Cu₂GaScO₄ in #164 was studied in DFT (PBEsol), where its electron effective mass equals 0.47 electron masses. Within DFT (PBEsol), an ultrathin sheet of Hf₂SnS₅Se is found to have a hole mass (harmonic mean over directions) of 0.278 m_e. NbW2C2N in P3m1 (+3% biaxial strain in the (0001) plane) was studied in DFT-LDA, where its density of states within about 0.2 eV of the Fermi level equals 0.256 states/eV per atom, its energy relative to the unstrained cell equals 46.85 meV/atom and its mean in-plane stress, positive in tension equals 23.12 GPa. Within PBEsol+D3(BJ), AlB5Sb6 in P-62m (remark: doubtful: it includes the strain energy of another functional's geometry) is found to have a formation energy of 0.93 eV per atom. In₂Te₃ in #156 was studied in PBE+D3(BJ), where its volume equals 36.5 Å³ per atom. As measured, In2Te3 (F-43m) has a volume of 35.18 Å³/atom (diffraction). MnB₂VO₆ in #148 (+1.12% [11-20]/[1-100] shear strain) was studied in vdW-DF-C09, where its density of states within about 0.2 eV of the Fermi level equals 0.433 states/eV per atom, its spin polarisation near the Fermi level equals 100 %, its largest spin moment on one atom equals 4.063 μB, its energy relative to the unstrained cell equals 0.346 meV/atom and its shear stress equals 1.132 GPa. IrPt in R-3m was studied in DFT-LDA, where its density of states within about 0.4 eV of the Fermi level equals 1.252 states/eV per atom. Within DFT (PBEsol), PtCoSi₄ in #166 (at 10 GPa) is found to have a calculated band gap of 0.00 eV.